Within GGA-PBEsol, TiGaF6 in R-3, rhombohedral is found to have an enthalpy of formation of -3.0 eV/atom.
ScTiPbN in P-3m1, trigonal (at the lattice parameters of ScTiSnN) was studied in GGA-PBEsol, where its density of states N(E) averaged over approximately E_F ± 0.2 eV equals 0.440 states/eV per atom, its Voigt–Reuss–Hill shear modulus equals 84.82 GPa, its VRH-averaged elastic modulus E equals 213.4 GPa, its elastic stiffness coefficient c11 equals 276.7 GPa, its elastic stiffness coefficient c12 equals 103.5 GPa and its elastic stiffness coefficient c13 equals 75.64 GPa.
Ag5Sn3 in C2/m, monoclinic was studied in GGA-PBEsol, where its theoretical E_gap equals 0.0 eV.
Ta2Ni2Au in P4/mbm, tetragonal was studied in SevenNet-l3i5 (machine-learned potential), where its enthalpy of formation equals -0.3 eV/atom.
C7H3ClN2O2 in P-1, triclinic was studied in rVV10, where its theoretical E_gap equals 2.5 eV.
Within HSE06+D3(BJ), C16H6N4O4 in P21 (at 6 GPa) (remark: doubtful: the cell isn't fully relaxed; without LO-TO splitting) is found to have a highest phonon wavenumber at q = 0 (without LO–TO splitting) of 3393 cm⁻¹.
Nb3MoRu2 in P4/mmm (+0.75% uniaxial strain along [001]) was studied in r²SCAN, where its unit-cell edge length a equals 3.181 Å, its c lattice constant equals 9.577 Å, its crystal density equals 9.884 g/cc, its nearest-neighbor distance averaged over all atoms equals 2.734 Å, its shortest center-to-vertex distance in the Mo coordination polyhedron equals 2.738 Å and its longest Mo–neighbour distance in the first coordination sphere equals 2.738 Å.
Mg2ZnSe2Te in Cmc21 was studied in PET-MAD-S 1.6 (machine-learned potential), where its enthalpy of formation equals -1.1 eV/atom.
NbMn3Te4 in P-43m, cubic was studied in r²SCAN, where its total magnetic moment per atom equals 1.5 μB/atom.
Within OFR2, β-Cr2N in P-31m, trigonal is found to have a mean atomic volume of 9 Å³ per atom. In experiments on it, the volume is 9.97 Å³/atom (diffraction).
Sr3NiN2O in P4/mmm was studied in CHGNet 0.3.0 (machine-learned potential), where its mean atomic volume equals 18 Å³ per atom.
Within PBEsol+SOC, UV2O6 in C2/m (remark: doubtful) is found to have a density of states N(E) averaged over approximately E_F ± 0.2 eV of 0.862 states/eV per atom.
Within rVV10, Hf3Ti2S5Se5 in Cm, monoclinic is found to have an enthalpy of formation of -1.4 eV/atom.
Within GGA-PBEsol, BaSrZr2O6 in I-42m, tetragonal is found to have a theoretical E_gap of 3.5 eV.
Within GGA-PBEsol, TiMoAl6 in C2/m, monoclinic is found to have a mean atomic volume of 15 Å³ per atom.
Within HSE, UAl3 in Pm-3m (+2.25% uniaxial strain along [001], other dimensions held) (remark: not the ground state; doubtful; without LO-TO splitting) is found to have a highest phonon wavenumber at q = 0 (without LO–TO splitting) of 260 cm⁻¹.
C15H7Cl2N4O2 in P2_1/c, monoclinic was studied in r2SCAN+D3(BJ), where its unit-cell edge length a equals 6.659 Å, its lattice constant b equals 10.06 Å, its c lattice constant equals 20.81 Å, its crystal density equals 1.694 g/cc, its nearest-neighbor distance averaged over all atoms equals 1.218 Å and its β angle of the conventional unit cell equals 103.4 degrees. When it is measured, a = 6.872 Å (single crystal, 293 K, single-crystal X-ray diffraction, on the paper's own axes).
Si2GeC3 in Cm, monoclinic ((100)-plane biaxial strain: -0.8%) was studied in r²SCAN, where its mean atomic volume equals 11 Å³ per atom.
Within GGA-PBEsol, Ta3Ti3In2 in I4mm, tetragonal is found to have a mean atomic volume of 18 Å³ per atom.
Within PBEsol+DMFT, TiNb2Mn3 in P4/mmm is found to have a largest persistent d-electron local moment in the paramagnet of 0.260 μ_B, a maximum short-time (τ = 0) d-shell moment of 1.886 μ_B and a quasiparticle mass enhancement of 1.361.
Cs3Fe2NiF9 in C2, monoclinic was studied in PBE+U, where its maximum local spin moment equals 3.770 μ_B.
tetragonal zircon BiVO4 in I4_1/amd, tetragonal ((100)-plane biaxial strain: +1.6%) was studied in GLLB-SC, where its theoretical E_gap equals 4.1 eV.
Within DFT-LDA, NaC in Immm, orthorhombic is found to have a ΔE (vs. I41/acd phase) of -1.620 meV per atom.
Within rev-vdW-DF2, Mg4Pt2PdAu in R-3m, rhombohedral (remark: doubtful: the cell isn't fully relaxed) is found to have an enthalpy of formation of -0.7 eV/atom.